{"compound": "SnGe₃O₆", "space_group": "R3", "system": "under 1 GPa pressure", "method": "SCAN0", "calculated band-gap energy [eV]": 4.74}
{"compound": "In₅AlAs₆", "space_group": "R3", "method": "HSE06 hybrid DFT", "calculated band-gap energy [eV]": 0.77}
{"compound": "MnFeSn₂", "space_group": "Fm3̄m", "method": "WC", "calculated band-gap energy [eV]": 0.00}
{"compound": "HgSbP", "space_group": "Cm", "system": "+0.8% uniaxial strain parallel to [010]", "method": "r²SCAN+D3(BJ)", "calculated band-gap energy [eV]": 0.00}
{"compound": "CuAl₂AsSe₂", "space_group": "I4̄m2", "method": "r2SCAN meta-GGA", "calculated band-gap energy [eV]": 1.15}
{"compound": "In₃AlAs₄", "space_group": "P4̄m2", "method": "HSE06 hybrid DFT", "calculated band-gap energy [eV]": 0.93}
{"compound": "SnSc₄Te₇", "space_group": "P3̄m1", "method": "r²SCAN+rVV10", "calculated band-gap energy [eV]": 0.33}
{"compound": "Cu₃Al", "space_group": "Pmm2", "method": "revTPSS", "calculated band-gap energy [eV]": 0.00}
{"compound": "LaAuS₂", "space_group": "Pmma", "method": "r2SCAN meta-GGA", "calculated band-gap energy [eV]": 0.28}
{"compound": "Na₂BiInS₄", "space_group": "P2/m", "system": "lattice parameters set to Na₂BiInSe₄ values", "method": "HSE12s", "calculated band-gap energy [eV]": 1.78}
{"compound": "CdZn₃O₄", "space_group": "R3m", "system": "-0.8% isotropic strain within the (112̄0) plane", "method": "HSE06 hybrid DFT", "calculated band-gap energy [eV]": 1.67, "measured": "CdZn3O4 (alloy, P63mc): band gap 2.46 eV (film, near-band-edge luminescence)"}
{"compound": "Sb₂Se₃ (diantimony triselenide)", "space_group": "P2₁/m", "method": "HSE06 hybrid DFT", "calculated band-gap energy [eV]": 0.34, "measured": "Sb2Se3 (phase not stated): band gap 1.2 eV (direct, approximate)"}
{"compound": "CuCrSe2", "space_group": "R3m", "method": "HSE06 hybrid DFT", "calculated band-gap energy [eV]": 0.62}
{"compound": "NbRhPtZn", "space_group": "F222", "method": "HSE06 hybrid DFT", "calculated band-gap energy [eV]": 0.00}
{"compound": "Pt₄S₃Se₅", "space_group": "P3m1", "system": "+3% isotropic strain within the (0001) plane", "method": "rev-vdW-DF2", "calculated band-gap energy [eV]": 0.00}
{"compound": "Ti₅Mo₄Al", "space_group": "P4/mmm", "method": "SCAN+rVV10", "calculated band-gap energy [eV]": 0.00}
{"compound": "Mg₂Sn₂P₃As", "space_group": "C2", "system": "+0.75% isotropic strain within the (001) plane", "method": "DFT-LDA", "calculated band-gap energy [eV]": 1.05}
{"compound": "Ir₂CoNi", "space_group": "C2/m", "system": "+0.75% uniaxial strain parallel to [100]", "method": "HSE06 hybrid DFT", "calculated band-gap energy [eV]": 0.00}
{"compound": "Ba3Mg2As4", "space_group": "C2/m", "method": "HSE06 hybrid DFT", "calculated band-gap energy [eV]": 0.20}
{"compound": "CsAgHfF₆", "space_group": "P312", "system": "[11̄00], [112̄0] shear strain component = +6.75%", "method": "HSE12", "calculated band-gap energy [eV]": 6.03}
{"compound": "Au₂GeSe₃", "space_group": "Cc", "method": "HSE06 hybrid DFT", "calculated band-gap energy [eV]": 1.49}
{"compound": "NbPt3S6Se2", "space_group": "P3m1", "method": "rVV10", "calculated band-gap energy [eV]": 0.00}
{"compound": "SrCuTeF", "space_group": "P4/nmm", "system": "-2.4% uniaxial strain along [100]", "method": "HSE06 hybrid DFT", "calculated band-gap energy [eV]": 2.49}
{"compound": "wurtzite zinc monoselenide", "space_group": "P6₃mc", "system": "+3% axial strain along [11̄00] at fixed cross-section", "method": "HSEsol", "calculated band-gap energy [eV]": 2.15, "measured": "unstrained ZnSe (wurtzite, P63mc): band gap 2.8 eV (0 K, direct)"}
{"compound": "Si₇C", "space_group": "P4̄m2", "system": "under 15 GPa pressure", "method": "r2SCAN meta-GGA", "calculated band-gap energy [eV]": 0.00}
{"compound": "Ca₂PtAuP₂", "space_group": "Amm2", "method": "BLYP", "calculated band-gap energy [eV]": 0.00}
{"compound": "CdHg3Se4", "space_group": "Pm-3m", "method": "HSE06 hybrid DFT", "calculated band-gap energy [eV]": 0.00}
{"compound": "ZrTiS₆", "space_group": "Pm", "system": "[010], [001] shear strain component = +1.8%", "method": "HSE06+D3(BJ)", "calculated band-gap energy [eV]": 1.44}
{"compound": "Nb₄Mo", "space_group": "I4/m", "system": "+0.5% isotropic strain within the (001) plane", "method": "HSEsol", "calculated band-gap energy [eV]": 0.00}
{"compound": "HgSnSTe", "space_group": "C2/m", "system": "on the lattice of PbSnSTe", "method": "r2SCAN meta-GGA", "calculated band-gap energy [eV]": 0.00}
{"compound": "ZnPt", "space_group": "Pm3̄m", "method": "r2SCAN meta-GGA", "calculated band-gap energy [eV]": 0.00}
{"compound": "CaLaPt₄", "space_group": "C2/m", "method": "HSE06 hybrid DFT", "calculated band-gap energy [eV]": 0.00}